{"formula": "monoclinic lutetium scandium manganese silicide (LuSc₃Mn₄Si₄)", "sg": "Pm, No. 6", "xc": "r²SCAN", "enthalpy of formation [eV per atom]": -0.67}
{"formula": "rutile osmium dioxide", "expt.": "formation enthalpy = -294.55 kJ/mol (298 K)", "xc": "r²SCAN", "enthalpy of formation [eV per atom]": -1.05}
{"formula": "monoclinic InAsTe₃", "sg": "P2₁/m, No. 11", "xc": "vdW-DF-cx", "enthalpy of formation [eV per atom]": -0.12}
{"formula": "monoclinic SrCaYRuO₆", "sg": "Pc, No. 7", "xc": "r²SCAN", "enthalpy of formation [eV per atom]": -2.72}
{"formula": "D022 TaPd3", "sg": "I4/mmm", "expt.": "formation enthalpy = -144.4 kJ/mol (direct synthesis calorimetry at 1473 K)", "xc": "r²SCAN", "enthalpy of formation [eV per atom]": -0.48}
{"formula": "monoclinic tin selenide (Sn₅Se₆)", "sg": "C2/m, No. 12", "xc": "r2SCAN+rVV10", "enthalpy of formation [eV per atom]": -0.42}
{"formula": "orthorhombic Sc-Ni-In compound Sc₆Ni₂In", "sg": "Immm, No. 71", "xc": "r²SCAN", "enthalpy of formation [eV per atom]": -0.39}
{"formula": "rhombohedral Y-Fe-Al compound YFe₂Al", "sg": "R3̄m, No. 166", "xc": "r²SCAN", "enthalpy of formation [eV per atom]": -0.19}
{"formula": "orthorhombic copper nickel oxide (Cu₂NiO₃)", "sg": "Pmmn, No. 59", "xc": "r2SCAN+U", "enthalpy of formation [eV per atom]": -0.92}
{"formula": "trigonal copper magnesium selenide (Cu₂MgSe₂)", "sg": "P3̄m1, No. 164", "xc": "r²SCAN", "enthalpy of formation [eV per atom]": -0.61}
{"formula": "Sb2TeBr", "sg": "R-3m", "xc": "r2SCAN+rVV10", "enthalpy of formation [eV per atom]": -0.27}
{"formula": "rhombohedral scandium lead sulfide (Sc₂PbS)", "sg": "R3m, No. 160", "xc": "rev-vdW-DF2", "enthalpy of formation [eV per atom]": -1.24}
{"formula": "orthorhombic aluminum tetraoxycarbide", "sg": "Cmc2₁, No. 36", "expt.": "formation enthalpy = -2303 kJ/mol (powder, 298.15 K, vapour pressure measurements)", "xc": "r2SCAN+rVV10", "enthalpy of formation [eV per atom]": -2.53}
{"formula": "cubic Ta-W-Ru compound Ta₂WRu", "sg": "Fm3̄m, No. 225", "xc": "r²SCAN", "enthalpy of formation [eV per atom]": -0.32}
{"formula": "montroydite (mercuric oxide)", "sg": "Pnma, No. 62", "expt.": "formation enthalpy = -90.7 kJ/mol (298.15 K, red form)", "xc": "r²SCAN", "enthalpy of formation [eV per atom]": -0.40}
{"formula": "hexagonal yttrium aluminum nitride (Y₃AlN₂)", "sg": "P6₃/mmc, No. 194", "xc": "r²SCAN", "enthalpy of formation [eV per atom]": -1.36}
{"formula": "cubic copper scandium sulfide (CuSc₅S₈)", "sg": "F4̄3m, No. 216", "xc": "HSE06", "enthalpy of formation [eV per atom]": -1.93}
{"formula": "rhombohedral Lu-Co-Ru compound Lu₂Co₃Ru", "sg": "R3̄m, No. 166", "case": "nonmagnetic calculation", "xc": "r²SCAN", "enthalpy of formation [eV per atom]": -0.13}
{"formula": "orthorhombic Ba-Ca-Rh compound Ba₂CaRh", "sg": "Immm, No. 71", "xc": "r²SCAN", "enthalpy of formation [eV per atom]": -0.24}
{"formula": "MnTi2S6", "sg": "C2/m", "xc": "r²SCAN", "enthalpy of formation [eV per atom]": -1.24}
{"formula": "trigonal scandium iridium oxide (ScIr₂O₆)", "sg": "P3̄1m, No. 162", "xc": "r²SCAN", "enthalpy of formation [eV per atom]": -1.60}
{"formula": "triclinic CuNbO₃F", "sg": "P1̄, No. 2", "xc": "r²SCAN", "enthalpy of formation [eV per atom]": -2.29}
{"formula": "trigonal Bi₂Sn₂Te₂S₃", "sg": "P3̄m1, No. 164", "xc": "r2SCAN+rVV10", "enthalpy of formation [eV per atom]": -0.38}
{"formula": "HfV2O6", "sg": "C2/m", "xc": "HSE06", "enthalpy of formation [eV per atom]": -2.93}
{"formula": "La3Ni4Si4", "sg": "Immm", "xc": "r²SCAN", "enthalpy of formation [eV per atom]": -0.76}
{"formula": "AgSbS", "sg": "Pnma", "xc": "r2SCAN+rVV10", "enthalpy of formation [eV per atom]": -0.10}
{"formula": "CeHfNi2", "sg": "Amm2", "xc": "r²SCAN", "enthalpy of formation [eV per atom]": -0.33}
{"formula": "rhombohedral Rb₂Sr(CO₃)₂", "sg": "R3̄m, No. 166", "xc": "r²SCAN", "enthalpy of formation [eV per atom]": -2.14}
{"formula": "Zr2Mo3Co", "sg": "P63/mmc", "xc": "r²SCAN", "enthalpy of formation [eV per atom]": -0.10}
{"formula": "hexagonal rubidium disulfide", "sg": "P6̄2m, No. 189", "xc": "r²SCAN", "enthalpy of formation [eV per atom]": -1.09}
{"formula": "BaCoSbH2", "sg": "P63/mmc", "xc": "r²SCAN", "enthalpy of formation [eV per atom]": -0.46}
{"formula": "cubic Rh-Hg compound RhHg₄", "sg": "Im3̄m, No. 229", "xc": "r²SCAN", "enthalpy of formation [eV per atom]": -0.07}